1. CdZnSn2O6 (R3, no. 146): MACE-MPA-0 (machine-learned potential) volume 12.7 Å³ per atom
2. SnGe2Si2 (R3m), at 1 GPa: PET-OMat-S (machine-learned potential) volume 24.3 Å³ per atom
3. In4PSb3 (Pmm2): DFT (PBEsol) volume 32.1 Å³ per atom
4. Cd5Se4Te (C2/m), at 0.5 GPa: r2SCAN meta-GGA volume 23.9 Å³ per atom
5. PdCoB (Fmmm, no. 69): SCAN (remark: doubtful) volume 10.4 Å³ per atom
6. CaCd2As2 (P-3m1, no. 164), under biaxial strain of +1.5% in the (0001) plane: WC volume 24.1 Å³ per atom [lab value: unstrained CaCd2As2 (P-3m1): volume = 23.99 Å³/atom (diffraction)]
7. Mg3Ga2O5Cl2 (I4/mmm, no. 139): DFT-LDA volume 12.7 Å³ per atom
8. K2AuSbCl6 (Fm-3m, no. 225): DFT (PBE) volume 31.2 Å³ per atom
9. HfTaSi2 (Pmm2, no. 25), under an applied pressure of 2.5 GPa: r2SCAN meta-GGA volume 16.2 Å³ per atom
10. ordered MnSe0.5Te0.5 (P-6m2, no. 187), under biaxial strain of +1.6% in the (0001) plane: PET-OMat-S (machine-learned potential) volume 21.6 Å³ per atom
11. LuCuNI (P3m1, no. 156): PET-OMat-S (machine-learned potential) volume 20.1 Å³ per atom
12. Y2PdO4 (I4/mmm, no. 139): MACE-MPA-0 (machine-learned potential) volume 13.4 Å³ per atom
13. Hf2NiCu (Amm2, no. 38), under biaxial strain of +0.5% in the (001) plane: DFT (PBEsol) volume 16.2 Å³ per atom
14. MnPC (Pmm2, no. 25): DFT (PBE) volume 10.7 Å³ per atom
15. InAl2GaPAs3 (Pm, no. 6), under biaxial strain of +1% in the (001) plane: MS2 volume 23.8 Å³ per atom
16. Mg2ZnO3 (P-3m1, no. 164): DFT (PBEsol) volume 9.5 Å³ per atom
17. ordered Sn0.25Si0.75 (P2/m, no. 10): CHGNet 0.3.0 (machine-learned potential) volume 23.8 Å³ per atom
18. BaPbTi2O6 (P4/mmm, no. 123): MACE-MPA-0 (machine-learned potential) volume 12.8 Å³ per atom
19. MoAl5 (R-3c, no. 167): PET-OMat-S (machine-learned potential) volume 15.4 Å³ per atom [lab value: volume = 15.47 Å³/atom (diffraction)]
20. SrNi2As2 (I4/mmm), at 1.5 GPa: MACE-MPA-0 (machine-learned potential) volume 17.5 Å³ per atom
21. Zn3S2Se (P3m1, no. 156): PET-OMat-S (machine-learned potential) volume 21.3 Å³ per atom
22. ordered Ge0.125Si0.875C (P3m1, no. 156): DFT (PBEsol) volume 10.5 Å³ per atom
23. CaMnBi2 (P4/nmm, no. 129), under biaxial strain of -3% in the (110) plane: DFT (PBEsol) volume 24.9 Å³ per atom [lab value: unstrained CaMnBi2 (P4/nmm): volume = 28.05 Å³/atom (diffraction)]
24. GaAlN2 (P3m1): DFT (PBEsol) volume 10.9 Å³ per atom
25. GeSi5N8 (Pm), +0.75% biaxial strain in the (001) plane: DFT (PBE) volume 11.0 Å³ per atom
26. L12 PdCu3, under biaxial strain of -4.5% in the (001) plane: PET-MAD-S 1.6 (machine-learned potential) volume 11.8 Å³ per atom [lab value: unstrained PdCu3 (Pm-3m): volume = 12.56 Å³/atom (diffraction)]
27. TiTaC2 (R-3m, no. 166), under biaxial strain of -0.5% in the (0001) plane: DFT (PBEsol) volume 10.4 Å³ per atom
28. TiC (P63mc, no. 186): RPBE volume 12.2 Å³ per atom [lab value: TiC (Fm-3m): volume = 10.13 Å³/atom (diffraction)]
29. orthorhombic MgGeN2 (Pna21): DFT (PBE) volume 12.1 Å³ per atom
30. BaCuF4 (Cmc21, no. 36), -1% strain applied along the [001] axis: DFT (PBEsol) volume 14.0 Å³ per atom [lab value: unstrained BaCuF4 (Cmc21): volume = 14.46 Å³/atom (diffraction)]
31. PdNiGe2 (Pmn21, no. 31): PET-OMat-S (machine-learned potential) volume 15.2 Å³ per atom
32. RhCu3 (Cmme, no. 67), under an applied pressure of 6 GPa: DFT (PBEsol) volume 12.0 Å³ per atom